## HfMoSn2S8 (C2/m, #12)
TM results
E_form: -0.77 eV/atom

## NbAs2 (C2/m, #12), +1.5% biaxial strain in the (100) plane
r²SCAN results
mean atomic volume: 18.6 Å³ per atom
experiment: unstrained NbAs2 (C2/m): volume = 18.01 Å³/atom (295 K, diffraction)

## Cd4S2SeTe (R3m), +1.5% uniaxial strain along [1-100]
r²SCAN results
min. optical phonon freq. at Γ (imag. as negative): 24.17 cm-1

## Al4P3N (P-43m, #215)
GFN1-xTB (tight binding) results
B0: 74 GPa

## HfTiNi3W (R3m, #160)
vdW-DF2 results
computed electronic band gap: 0.00 eV

## Sn2OFBr (Cmme, #67), +5.4% shear strain between [010] and [001]
mBEEF results
total energy per atom referenced to zero strain: -3.226 meV per atom
shearing stress: 0.368 GPa

## SnSeTe (P-3m1, #164), +1.5% biaxial strain in the (0001) plane
HISS results
computed electronic band gap: 0.00 eV

## Ba2CaSr3F6 (C2/m, #12)
PET-MAD-S 1.6 (machine-learned potential) results
speed of sound (shear waves, polycrystal): 2.321 km/s
ΘD (elastic): 260.3 K

## Zr2RuSi2 (Immm, #71), +1% uniaxial strain along [001]
r²SCAN+SOC results
mean atomic volume: 16.8 Å³ per atom

## Au2ZnGeS4 (I-42m, #121)
r²SCAN results
min. optical phonon freq. at Γ (imag. as negative): -57.36 cm-1

## Sr2K2AsPO8 (Amm2)
r²SCAN results
remark: without LO-TO splitting
highest-frequency Γ mode without LO–TO splitting: 1062 cm-1

## OsPd5 (Cmmm)
HSE results
min. optical phonon freq. at Γ (imag. as negative): 118.6 cm-1

## ordered Sn0.5Si0.5HfO4 (Cmmm, #65), on the lattice of SnGe2SiO8
HSE results
computed electronic band gap: 4.18 eV

## Au2AgAl (P4/mmm)
SevenNet-l3i5 (machine-learned potential) results
remark: doubtful: it relaxed to a cell whose proportions differ from the given one's by over 8%
min. optical phonon freq. at Γ (imag. as negative): 47.03 cm-1

## Rb2TlCO3F (P21/m, #11)
DD-RSH-CAM results
computed electronic band gap: 6.97 eV

## TlPS2Se2 (P1)
GGA-PBEsol results
remark: doubtful
orientationally averaged effective hole mass (harmonic average): 0.672 mₑ